compound	symmetry	case	experiment	functional	remark	result
stannite Ag2CoSnS4	-	under biaxial strain of +1.6% in the (100) plane, other dimensions fixed	-	vdW-DF	-	net magnetic moment μ 0.00 μ_B/atom
InBr (indium bromide)	Fm-3m	-	InBr (Cmcm): band gap = 2.13 eV (an indirect exciton gap, at 2 K, by wavelength-modulated absorption, on a single crystal)	DSH	-	theoretical energy band gap 2.11 eV
Ti-Pd compound TiPd2	I4/mmm	-	-	MACE-MPA-0 (machine-learned potential)	-	lowest zone-centre optic mode frequency (negative when imaginary) 116.6 cm^-1
Cs2SrZn2Se3S	Cm	-	-	optB86b-vdW	doubtful: it includes the strain energy of another functional's geometry	mixing energy relative to Cs2SrZn2Se4 and Cs2SrZn2S4 in the C2/m structure 9.885 meV/atom
CGe2Si5	R3m	-	-	r2SCAN	-	E_f 0.26 eV/atom
Zn2STe	P3m1	-	-	Stillinger-Weber (force field)	-	volume per atom 24.3 Å³/atom
ordered In0.25Ga0.75P0.5As0.5	R3m	[0001]–[1-100] shear strain: +3.38%	-	MACE-MPA-0 (machine-learned potential)	-	lowest zone-centre optic mode frequency (negative when imaginary) 43.15 cm^-1
γ-InSe	R3m	under uniaxial strain of +1.5% in the [1-100] direction	unstrained InSe (rhombohedral, R3m): smallest direct gap = 1.35 eV	r²SCAN+rVV10	-	theoretical lowest direct bandgap 0.677 eV
Ir-Cu-In compound IrCuIn4	P4/mmm	-	-	PET-OMAD-S (machine-learned potential)	-	C44 27.25 GPa; ν (Hill average) 0.350; polycrystalline longitudinal sound velocity 3.645 km s⁻¹; speed of sound (shear waves, polycrystal) 1.750 km s⁻¹; Debye temperature from elastic constants 213.1 K
Hf-Nb-Pd compound Hf3NbPd8	Immm	-	-	LDA	-	density of states within about 0.4 eV of the Fermi energy 0.530 states/eV per atom
Mg-Zr-Ga compound MgZrGa2	P4/mmm	-	-	LDA	without LO-TO splitting	top zone-centre optical mode 309 cm^-1
Ir-Ni-Cu compound IrNiCu	P3m1	-	-	HSE06	-	density of states within about 0.2 eV of the Fermi energy 0.363 states/eV per atom; spin polarization ratio near the Fermi energy -13.81 %; maximum spin magnetic moment on a single atom 1.200 Bohr magnetons